Y2NiCu4Ga3 (P-4m2)
functional: r²SCAN
bare plasma frequency ω_pl: 5.13 eV
root mean square (RMS) electron velocity on the Fermi surface: 5.13 ×10⁵ m/s
resistivity–mean free path product (ρλ): 10.4 ×10⁻¹⁶ Ω m²
minimum plasma frequency: 3.86 eV
ħω_p (max): 5.66 eV
ρ_0λ along the best axis: 8.41 ×10⁻¹⁶ Ω m²

K3Ac2NpS6 (C2/m)
functional: r²SCAN+rVV10
m_e*[010]: 0.59 m_e
electron effective mass at 7° from the normal to the bc plane: 0.63 m_e
electron mass 7° off the c-axis: 0.73 m_e

copper germanium selenide (Cmc2_1)
functional: r²SCAN
V/N: 22 Å^3/atom
experiment: Cu2GeSe3 (Cc): volume = 21.48 Å³/atom (293 K, diffraction)

Ca3Y3Pt4 (Amm2)
functional: r²SCAN
mean Bader charge on calcium atoms: 1.21 e
mean Bader charge on yttrium atoms: 1.60 e
mean Bader charge on platinum atoms: -2.11 e